First-principles data

Formula; Symmetry; System; Functional; Remark; Result; experiment
trigonal HfZr4NbN6; P3m1; O at the N position (site 5 of 6), 1 in 18; HSE06 hybrid DFT; -; substitution energy -1.27 eV; -
tetragonal Au2AgIn; I-4m2; -; MGGAC; -; "density of states within about 0.2 eV of the Fermi level 0.281 states/eV per atom; mean Fermi velocity 11.65 10⁵ m/s"; -
cubic Ba3SrAu4; Im-3m; neutral N in an interstitial position, 32-atom cell, from the pure elements; HSE06 hybrid DFT; doubtful: it includes the strain energy of another functional's geometry; defect formation energy 0.63 eV; -
orthorhombic CoTeO3; Pnma; (001) face, 10.5 Å film; PET-OMat-S (machine-learned potential); not the ground state; surface energy 0.42 J/m2; -
rhombohedral CaMgSc2Zn4; R-3m; (10-10) face, 6.8 Å film; HSE06 hybrid DFT; -; density of states within about 0.2 eV of the Fermi level 0.523 states/eV per atom; -
monoclinic ScTaO4; P2_1; -; PBE0; -; "calculated widest gap near the Fermi level 5.426 eV; calculated gap between filled and empty levels 5.426 eV"; -
purple plague (AuAl2); Fm-3m; Mo substituting for Au, 12.5% Mo; r2SCAN meta-GGA; -; density of states within about 0.4 eV of the Fermi level 0.326 states/eV per atom; -
hexagonal Ta8RuAlC6; P-6m2; Sc at the Ta position (site 2 of 4), 12.5% Sc; HISS; -; density of states within about 0.4 eV of the Fermi level 0.267 states/eV per atom; -
tetragonal Rh4Pt5Zn; P4/mmm; (110) face, 7.7 Å film; r2SCAN meta-GGA; -; work function 5.33 eV; -
monoclinic Pt2In3; C2/m; -; r2SCAN meta-GGA; -; volume 20.1 Å³/atom; -
monoclinic LaScPt2Ge2; C2/m; -; GGA-PBEsol; -; "lattice constant a 7.562 Å; lattice constant b 4.353 Å; lattice constant c 7.058 Å; density 10.28 g/cm³; mean distance to the nearest neighbour 2.696 Å; mean distance from La to its 14 nearest neighbours 3.321 Å"; -
SnGe3O8; Pmmm; -; GGA-PBEsol; -; "calculated widest gap near the Fermi level 1.062 eV; calculated gap between filled and empty levels 1.062 eV"; -
BaO6Br2; C2/c; neutral Br vacancy, 36-atom cell; vdW-DF-cx; -; "net spin moment of the cell 1 μB; largest spin moment on one atom 0.389 μB"; -
Sc3In3Ga2N8; P2/m; neutral In vacancy (site 2 of 2), 32-atom cell; r2SCAN+D3(BJ)-ATM; doubtful: the moment doesn't fit the electron count, so bands are partly filled on this k-mesh; "net spin moment of the cell 2.449 μB; largest spin moment on one atom 0.305 μB"; -
tetragonal YAgCu; I4mm; -; DFT-LDA; doubtful: it includes the strain energy of another functional's geometry; energy of formation -0.22 eV/atom; -
monoclinic In2Ga5P3Sb4; Cm; O at the P position (next to 4 In), 1 in 9; HSE06 hybrid DFT; doubtful; "net spin moment of the cell 0.500 μB; largest spin moment on one atom 0.037 μB"; -
trigonal Ga6PSb5; P3m1; neutral Ga vacancy (site 4 of 6), 36-atom cell, from the pure elements; AM05; doubtful: it includes the strain energy of another functional's geometry; defect formation energy 1.78 eV; -
monoclinic HfMoSb4; Cm; -; HSE06 hybrid DFT; -; calculated gap between filled and empty levels 0.000 eV; -
hexagonal Co5Ni; P-62m; neutral Ni vacancy, 36-atom cell, Ni-rich; r2SCAN meta-GGA; doubtful: it includes the strain energy of another functional's geometry; defect formation energy 1.68 eV; -
CoRh2Te4; -; slab cut parallel to the (001) plane, about 12 Å thick (on the ordered crystal's own axes); HISS; -; calculated band gap 0.00 eV; -
9R Li; R-3m; (0001) surface, 7.4 Å film; GGA-PBEsol; -; surface energy 0.54 J/m2; -
monoclinic TiNb3Al8; Cm; -; MACE-MPA-0 (machine-learned potential); -; bulk modulus 145 GPa; -
triclinic Sc14Hf14Ir19Pd2; P1; far pair; HSE06 hybrid DFT; doubtful: it includes the strain energy of another functional's geometry; interaction energy of the pair (negative for attraction) 0.007 eV; -
monoclinic Ga4SeSTe4; Cm; -; DFT-LDA; -; calculated band gap 1.09 eV; -
SnGeBi4Se8; Cm; sheet, 1 layer; PET-MAD-S 1.6+D3(BJ) (machine-learned potential); -; cleavage energy 0.36 J/m2; -
hexagonal Hf4AlC2Se; P-6m2; (11-20) face, 8.3 Å film; HSE06 hybrid DFT; -; calculated band gap 0.00 eV; -
cubic K2NiF6; Fm-3m; -; MS1; doubtful: it includes the strain energy of another functional's geometry; energy of formation -2.31 eV/atom; formation enthalpy = -1963 kJ/mol (at 298 K, by solution calorimetry)
tetragonal MgZnO2; I4_1/amd; (001) face, 10.6 Å film; PET-OMat-S (machine-learned potential); -; surface energy 0.69 J/m2; -
rhombohedral Ge13Si; R3; -; HSE06 hybrid DFT; -; "calculated widest gap near the Fermi level 0.860 eV; calculated gap between filled and empty levels 0.860 eV"; -
orthorhombic ScTa2Ru; Immm; (100) face, 9.5 Å film; r2SCAN meta-GGA; -; surface energy 2.64 J/m2; -
monoclinic PbCd3Se4; Pm; As at the Se position (site 1 of 4), 6.25% As; r2SCAN+rVV10; -; "calculated widest gap near the Fermi level 0.448 eV; calculated gap between filled and empty levels 0.000 eV"; -
orthorhombic RbSr2BiO5; Immm; -; MACE-MPA-0 (machine-learned potential); -; bulk modulus 76 GPa; -